TiHfCN [R-3m], neutral C vacancy defect (VC), supercell size: 32 atoms, reference: pure elements by PET-OMAD-S (machine-learned potential) → formation energy E_f 1.6 eV
Mo3SeS5 [Cm], sheet, 2 layers by HSE06@PBE (remark: doubtful) → electron affinity (EA) 3.6 eV
diindium trioxide [P3_121], (0001) surface, 7.4 Å thin film by MACE-MPA-0 (machine-learned potential) → specific surface energy 1.2 J m-2
wurtzite GaN [P63mc], Mg substituting for Ga, 1 in 18 by DFT (PBEsol) → theoretical largest gap near E_F 1.939 eV, theoretical highest occupied to lowest unoccupied eigenvalue gap 0.000 eV [experiment: undoped GaN (wurtzite, P63mc): band gap = 3.39 eV (298 K)]
In4SbAs2P [P-42m] by DFT (PBE) (remark: doubtful) → polycrystalline shear modulus in the Voigt-Reuss-Hill approximation 22.00 GPa, Young's modulus (Voigt–Reuss–Hill average) 57.28 GPa, Hill-averaged Poisson ratio 0.302, H_V (empirical estimate) 3.321 GPa, polycrystalline longitudinal elastic wave velocity v_l 3.848 km s⁻¹, transverse sound velocity v_t of the polycrystalline aggregate 2.049 km s⁻¹
ordered Hf0.5Ti0.5O2 [Pmn2_1], (100) surface, 5.8 Å thin film by vdW-DF-cx → ionisation energy 7.7 eV
indium(II) telluride [Fm-3m], neutral In interstitial (In_i), 32-atom cell, In-rich growth conditions by AM05 (remark: doubtful: it includes the strain energy of another functional's geometry) → formation energy E_f 2.2 eV
Sc3CoC4 [Immm], (100) surface, 8.5 Å film by DFT (PBEsol) → work function Φ 3.9 eV
MnP-type cobalt monoarsenide, (010) surface, 3.5 Å thin film by DFT (PBE) → nearest-neighbor distance averaged over all atoms 2.326 angstrom, distance between the top and bottom atomic planes of the slab 2.476 angstrom, smallest interatomic separation 2.326 angstrom
SnMoS2Se2 [Cm] by DFT (LDA) → mean density of states in a window of roughly ±0.2 eV centred on E_F 0.371 states/eV per atom
Sn4Hf3GeN8 [Pm] by PET-OMat-S (machine-learned potential) → polycrystalline shear modulus in the Voigt-Reuss-Hill approximation 37.08 GPa, Young's modulus (Voigt–Reuss–Hill average) 96.19 GPa, maximum zone-centre vibrational frequency of the computational cell 786.6 cm^-1, energy of mixing ΔE_mix (reference states: SnGeN2 and SnHfN2, both in space group Ima2) 6.823 meV per atom, Hill-averaged Poisson ratio 0.297, polycrystalline longitudinal elastic wave velocity v_l 4.149 km s⁻¹
ThCr2B6 [Immm], F incorporated on the B sublattice (FB) (site 2 of 2), 16.7% F doping by rVV10 → mean density of states in a window of roughly ±0.4 eV centred on E_F 0.485 states/eV per atom, degree of spin polarisation around E_F 5.96 %, M_tot per cell 1.484 μB, largest single-site spin moment (m_max) 0.731 μB
HfTa2C3 [Immm], (010) surface, 4.5 Å thin film by MACE-MPA-0 (machine-learned potential) → specific surface energy 2.0 J m-2
Ga2AlAs2Sb [P3m1] by DFT (LDA) → theoretical energy band gap 0.0 eV
lithium zinc nitride, (110) film, approximately 10 Å thick, with Cu on the outermost Li sites by DFT (PBE) → nearest-neighbor distance averaged over all atoms 2.003 angstrom, thickness between the outermost atoms 9.765 angstrom, nearest-neighbour separation between a substitutional atom and the host film 1.800 angstrom
Li4MgHg2Ge [R3m] by PET-MAD-S 1.6 (machine-learned potential) → elastic modulus C44 13.48 GPa
ordered Nb0.25Ta0.75Se2 [C2/m] by DFT (r2SCAN) → average volume per atom 22 Å3/atom
W3Ti2SiC6 [P-62m] by MACE-MPA-0 (machine-learned potential) → polycrystalline shear modulus in the Voigt-Reuss-Hill approximation 31.07 GPa, Young's modulus (Voigt–Reuss–Hill average) 88.96 GPa, maximum zone-centre vibrational frequency of the computational cell 577.8 cm^-1, Hill-averaged Poisson ratio 0.431
Na2SbNbO6 [Fm-3m] by DFT (r2SCAN) → average electron effective mass 0.35 m_0
tungsten(IV) sulfide, neutral S vacancy defect (VS) in a sheet, 36-atom simulation cell by DFT (PBEsol) → electron affinity (EA) 4.4 eV
tetragonal scheelite bismuth vanadium tetraoxide, (001) surface, 11.6 Å thin film by DFT (PBEsol) → ionisation energy 7.2 eV
magnesium ditantalate [P4_2/mnm], (001) surface, 9.2 Å thin film by DFT (LDA) (remark: doubtful: it includes the strain energy of another functional's geometry) → specific surface energy 2.5 J m-2
PtPdSi2 [P2_1/m], neutral Si interstitial (Si_i), 32-atom simulation cell by DFT (PBEsol) → greatest distance moved by any host atom 0.472 angstrom
C14 zirconium dialuminide, Cd incorporated on the Al sublattice (CdAl) (site 1 of 2), site fraction 1/24 by DFT (LDA) → mean density of states in a window of roughly ±0.4 eV centred on E_F 0.412 states/eV per atom
Ge6Si [C2/m], As incorporated on the Ge sublattice (AsGe) (site 3 of 6), site fraction 1/36 by PET-MAD-S 1.6 (machine-learned potential) → substitution energy 0.5 eV
lanthanum lutetium oxide [P2_1/m], (010) surface, 7.5 Å thin film by DFT (r2SCAN) (remark: doubtful: the cells may differ in a second way, such as a distortion that only some of them made, so their differences needn't come from the stated change) → electron affinity (EA) 1.1 eV
hexagonal zinc telluride [P6_3mc], (10-10) surface, 14.8 Å thin film by DFT (PBE) → theoretical lowest direct band-gap energy E_dir 1.450 eV [experiment: ZnTe (P63mc): band gap = 2.3 eV (nanostructure, micro-photoluminescence of single nanowires at room temperature)]
ordered In0.5Ga0.5P [Pmn2_1], (100) surface, 4.0 Å thin film by DFT (LDA) (remark: doubtful: it includes the strain energy of another functional's geometry) → specific surface energy 0.7 J m-2
TaRuCo2 [P4/mmm], neutral antisite Ru on the Ta sublattice (RuTa), 32-atom simulation cell by MS2 → mean density of states in a window of roughly ±0.4 eV centred on E_F 0.808 states/eV per atom
Cu6BrCl5 [P31m] by GFN1-xTB (tight binding) → average volume per atom 21 Å3/atom
NbPS [Immm] by DFT (PBE) → mean density of states in a window of roughly ±0.4 eV centred on E_F 0.511 states/eV per atom
IrCuAl2 [P4/mmm], (110) surface, 8.4 Å thin film by DFT (PBE) → work function Φ 4.8 eV